First-principles data

Task: estimate the DFT-r2SCAN result for Al2InMn (I4/mmm) (remark: doubtful; without LO-TO splitting).
Answer: highest optical phonon frequency at Γ 270 cm-1

Q: What does DFT-PBEsol give for TiHf3C2Ge2 (P3m1)?
A: The V/N is 14.9 Å³/atom.

Task: estimate the vdW-DF-C09 result for Au4AgZr (F-43m) (with the lattice vectors of ZrAgCu4).
Answer: calculated bandgap energy 0.00 eV

Q: What does PET-MAD-S 1.6 (machine-learned potential) give for Co3Si (P63/mmc) (-1.2% [0001] uniaxial strain) (remark: without LO-TO splitting)?
A: The highest optical phonon frequency at Γ is 403 cm-1.

Task: estimate the rVV10 result for Pt3SnZrSe10 (P3m1) (under an applied pressure of 1.5 GPa) (remark: without LO-TO splitting).
Answer: highest optical phonon frequency at Γ 244 cm-1

Q: What does r2SCAN+rVV10 give for GeS (P3m1) (+2% equibiaxial strain in (0001))?
A: The εzz (z normal to the (0001) plane) is -2.236 %.

Task: estimate the DFT-PBEsol result for LiNa2O3 (Cm).
Answer: highest Γ-point phonon frequency of the simulation cell 881.3 cm-1

Q: What does r2SCAN+rVV10 give for Co2Mo (Immm) (+3% equibiaxial strain in (001))?
A: The calculated bandgap energy is 0.00 eV.

Q: What does optB88-vdW give for MnCr2Ta (F-43m)?
A: The frequency of the lowest Γ-point optical mode (negative values denote imaginary frequencies) is 204.3 cm-1.

Q: What does MS1 give for InAl3S6 (R3)?
A: The calculated bandgap energy is 2.72 eV.

Q: What does MS-B86bl give for Hf2Zr3Zn (P4/mmm)?
A: The N(E) within ~0.2 eV of EF is 1.261 states/eV per atom.

Q: What does r2SCAN+D3(BJ) give for InS (C2/m)?
A: The calculated Eg^dir is 1.217 eV.
In the lab, InS (orthorhombic, Pnnm) shows a smallest direct gap of 2.58 eV (single crystal, 10 K, optical absorption).

Task: estimate the MACE-MPA-0 (machine-learned potential) result for Au2CuAgIn8 (I4/mmm).
Answer: G_Hill 16.38 GPa, polycrystalline Young's modulus (Hill) 44.41 GPa, highest Γ-point phonon frequency of the simulation cell 135.5 cm-1, mixing energy relative to AuCuIn4 and AuAgIn4 in the P4/mmm structure 1.065 meV atom⁻¹, νH 0.356 and speed of sound (longitudinal, polycrystalline) 2.943 km s⁻¹

Q: What does vdW-DF2 give for YBS3 (C2/m)?
A: The V/N is 19.7 Å³/atom.

Task: estimate the DFT (LDA) result for GaTa3 (Pm-3n).
Answer: formation energy from the elements -0.11 eV per atom

Task: estimate the DFT-PBEsol result for PdNi4 (I4/m).
Answer: magnetic moment per atom 0.59 Bohr magnetons per atom

Task: estimate the DFT-PBEsol result for InPdPtZr (F-43m).
Answer: compression modulus 170 GPa

Task: estimate the PET-OMAD-S (machine-learned potential) result for LaInSiSn (Pmmm).
Answer: compression modulus 70 GPa

Q: What does DFT-PBEsol give for isokite (MgCaPO4F) (+1.12% shear deformation between [100] and [010]) (remark: without LO-TO splitting)?
A: The highest optical phonon frequency at Γ is 1044 cm-1.

Task: estimate the WC result for Ti2Si5C7 (R3m).
Answer: calculated Eg^dir 1.169 eV

Task: estimate the HISS result for Ag3Hg4 (I4/mmm).
Answer: N(E) within ~0.2 eV of EF 0.222 states/eV per atom

Q: What does DFT-r2SCAN give for Ga3AlP2N2 (Cmm2) (remark: doubtful: the gap is so narrow that the bands may be crossed or inverted)?
A: The calculated Eg^dir is 0.043 eV.

Q: What does WC give for Pt6AuMn (Fm-3m) (remark: not the ground state; doubtful: it includes the strain energy of another functional's geometry)?
A: The formation energy from the elements is -0.08 eV per atom.

Q: What does rVV10 give for Sc2Bi2STe5 (R3m)?
A: The V/N is 31.7 Å³/atom.

Q: What does r2SCAN+rVV10 give for Au2Ni4MnMgN2 (I4/mmm) (-1% equibiaxial strain in (100)) (remark: not the ground state)?
A: The N(E) within ~0.2 eV of EF is 0.448 states/eV per atom, the spin polarization P close to the Fermi level is -3.82 %, the highest spin moment of any atom is 3.168 μB, the energy relative to the unstrained structure is 2.125 meV atom⁻¹ and the direction-averaged in-plane stress σip (positive for tension) is -3.034 GPa.

Q: What does DFT-PBEsol give for ScRuCo2C (P4/mmm) (+2% biaxial strain in the (001) plane)?
A: The frequency of the lowest Γ-point optical mode (negative values denote imaginary frequencies) is 153.2 cm-1.

Q: What does DFT-PBEsol give for NiAl4Ge (P4/mmm)?
A: The V/N is 16.7 Å³/atom.

Task: estimate the PBEsol+DMFT result for CuKCs2F6 (Fm-3m) (biaxially strained by -2.4% in the (111) plane, cell otherwise fixed).
Answer: maximum long-time d-shell magnetic moment in the paramagnetic phase 1.790 μB and maximum equal-time d-shell moment 1.838 μB

Task: estimate the SevenNet-0 (machine-learned potential) result for AlZnLa (Imm2) (+1% equibiaxial strain in (001)).
Answer: V/N 23.6 Å³/atom

Task: estimate the PET-MAD-S 1.6+D3(BJ) (machine-learned potential) result for CaBa3Te4 (Cmmm) (-2% equibiaxial strain in (001)).
Answer: energy relative to the unstrained structure 6.773 meV atom⁻¹ and direction-averaged in-plane stress σip (positive for tension) -1.408 GPa

Q: What does r2SCAN+rVV10 give for Mg2CaI6 (C2/m)?
A: The V/N is 36.5 Å³/atom.

Task: estimate the DFT (LDA) result for Ca2SiSe2S2 (Cc).
Answer: effective mass of electrons 0.63 m_0